DFT results

Within r2SCAN, tetragonal ZnMnSi2As4 (I-4, no. 82) is found to have an E_form of -0.25 eV atom⁻¹.

Within r2SCAN, tetragonal intermetallic BaHg2Zn2 (I4/mmm, no. 139) is found to have a magnetic moment per atom of 0.00 μ_B/atom.

triclinic copper nickel oxide Cu3NiO4 (P-1, no. 2) was studied in r2SCAN, where its theoretical density equals 6.69 g/cm3 and its cohesive energy equals 4.27 eV atom⁻¹.

LiAlS2 (Pna21) was studied in r²SCANh, where its V/N equals 19.8 Å³ per atom.

orthorhombic barium aluminum germanide Ba3Al2Ge2 (Immm, no. 71) was studied in PBE, where its E_form equals -0.49 eV atom⁻¹.

Within mBJ, orthorhombic ZnSnN2 (Pna21) is found to have a calculated TB-mBJ direct–fundamental bandgap difference ΔEg of 0.00 eV.

orthorhombic vanadium oxide VO (Immm, no. 71) was studied in PBE+U, where its magnetic moment per atom equals 0.00 μ_B/atom.

rhombohedral intermetallic ScCuSn (R3m, no. 160) was studied in r2SCAN, where its E_form equals -0.59 eV atom⁻¹.

Within r²SCAN+U, orthorhombic LiVO5As (Pnma, no. 62) is found to have a magnetic moment per atom of 0.00 μ_B/atom.

Within r²SCAN+rVV10, rhombohedral PtICl (R-3m, no. 166) is found to have an E_form of -0.34 eV atom⁻¹.

Within PBE+U, tetragonal VSbO4 (I41md, no. 109) is found to have a theoretical density of 5.73 g/cm3. In the lab, VSbO4 (P42/mnm) shows a density of 5980 kg/m³.

orthorhombic IrLaSe2S (Pnma, no. 62) was studied in r²SCAN+rVV10, where its E_form equals -1.40 eV atom⁻¹.

Within r2SCAN, orthorhombic manganese iron chloride MnFeCl4 (P21212, no. 18) is found to have a calculated energy gap of 1.09 eV.

M-TaYO4 was studied in HSE06, where its V/N equals 12.2 Å³ per atom. As measured, TaYO4 (P2/c) has a volume of 12.25 Å³/atom (diffraction).

Within HSE06, monoclinic NaH2BS3O12 (C2, no. 5) is found to have a calculated min. direct gap of 8.11 eV.

tetragonal potassium lithium oxide K2Li4O3 (P4/nmm, no. 129) was studied in r2SCAN, where its magnetic moment per atom equals 0.00 μ_B/atom.

Within PBE, orthorhombic intermetallic MnPd2 (Pnma, no. 62) is found to have a theoretical density of 9.89 g/cm3, an energy above the convex hull of competing phases of -11 meV per atom, a cohesive energy of 4.04 eV atom⁻¹ and a D(EF) of 0.32 per eV per atom.

PdPt2I6 (P-1) (no spin) was studied in r²SCAN+rVV10, where its E_form equals -0.16 eV atom⁻¹.

Within r²SCAN+rVV10, orthorhombic cesium gold bismuth arsenide CsAuBiAs (Cmc21, no. 36) is found to have an elastic shear modulus of 7.8 GPa and a Young's modulus of elasticity of 21 GPa.

orthorhombic lead hafnium fluoride PbHfF6 (Cmme, no. 67) was studied in r2SCAN, where its magnetic moment per atom equals 0.00 μ_B/atom.

Within PBE, hexagonal niobium phosphide NbP (P63/mmc, no. 194) (without spin polarization) is found to have an E_form of -0.98 eV atom⁻¹.

VPoCl6 (P-31m) was studied in r²SCAN+U, where its theoretical density equals 3.26 g/cm3.

Within r2SCAN, LiZrRhPb (F-43m) is found to have a theoretical density of 9.17 g/cm3, an energy above the convex hull of competing phases of 286 meV per atom, a cohesive energy of 4.21 eV atom⁻¹ and a D(EF) of 0.60 per eV per atom.

hexagonal intermetallic GdCd2 (P6/mmm, no. 191) was studied in r2SCAN, where its elastic shear modulus equals 30.8 GPa and its Young's modulus of elasticity equals 79 GPa.